ULi4O5 (space group I4/m, no. 87); r²SCAN+U; bulk modulus B 88 GPa
ZrScN2 (space group R-3m, no. 166), (10-14) face; r²SCAN; work function φ 2.05 eV
GaCu3Te4 (space group I-42m, no. 121); r²SCAN+rVV10; shear elastic modulus 15 GPa; modulus of elasticity 41 GPa
Cr3Si (space group Pm-3n); r²SCAN; C* 0.0; lightness index L* 83; a* value 0.00; colour coordinate b* 0.0; minimum plasma frequency over polarization directions 4.16 eV; intermediate principal plasma energy normalized to the largest 0.97
Ga3Cu5Sc2 (space group R-3m, no. 166); r²SCAN; magnetic moment 0.00 Bohr magnetons per atom
Sr2CuGa7 (space group P-4m2); r²SCAN; ρ_calc 5.97 g/cc; decomposition energy (negative if stable) 9 meV atom⁻¹; E_coh 3.18 eV atom⁻¹; N(E_F) 0.27 per eV per atom
wolframite-type nickel tungstate; r²SCAN+U; highest magnetic moment on any atom 1.70 μB; saturation magnetisation μ_0M_s 0.00 T; lowest energy among non-FM spin configurations, referenced to FM -8 meV per magnetic atom; vs measured: ordered moment 2.25 μB (single crystal, for Ni, single-crystal neutron diffraction)
molybdenum borocarbide (space group Cmcm, no. 63); phonons alone in r²SCAN, at 300 K; electronic mean free path ℓ at T = 300 K 3.9 nm; intrinsic (phonon-limited) resistivity ρ at 300 K 42.20 uOhm cm
lead tetraborate (space group Pmn21, no. 31); HSE06; ΔH_f -2.33 eV atom⁻¹; vs measured: formation enthalpy -683 kcal/mol (polycrystal, 298 K, solution calorimetry)
ZrVO3 (space group R3c); Boltzmann equation in r²SCAN+U; coherence fraction κ_C/κ_L at 300 K (r2SCAN+U, BTE) 2.00 %; mean fractional linewidth ⟨Γ/ω⟩ at T = 300 K from the r2SCAN+U phonon Boltzmann equation 1.20 %
zinc antimonite (space group P42/mbc, no. 135); an optimally tuned hybrid with spin-orbit coupling; computed band-gap energy 4.18 eV
Tl3O4 (space group Fd-3m, no. 227), gap: HSE06, wavelength: 365, period: 100, width: 30, height: 150; PBEsol, with independent particles; Re(ñ) of the film at 365 nm 2.33; film k at 365 nm 0.53
Be4IrV (space group F-43m, no. 216); PBEsol; shear elastic modulus 165 GPa; modulus of elasticity 392 GPa
Ti2HfScSb2 (space group I4mm, no. 107); r²SCAN; magnetic moment 0.00 Bohr magnetons per atom
CdZn3S4 (space group P-43m); PBEsol, with the gap widened to HSE06's; electronic part of the relative permittivity after widening the bandgap to that of HSE06 5.2; static permittivity ε_s (HSE06-corrected band gap) 8.6
antiperovskite Lu3AlC (space group Pm-3m); r²SCAN; computed band-gap energy 0.00 eV